Calculated properties

## potassium tantalate (KTaO₃) (space group Pm-3m, cubic), external pressure of 4 GPa
PBEsol results
remark: without LO-TO splitting
maximum zone-center phonon frequency (no LO-TO splitting): 560 cm^-1
experiment: KTaO3 (Pm-3m) at ambient pressure: highest zone-centre phonon = 546 cm⁻¹ (single crystal, 300 K, hyper-Raman scattering)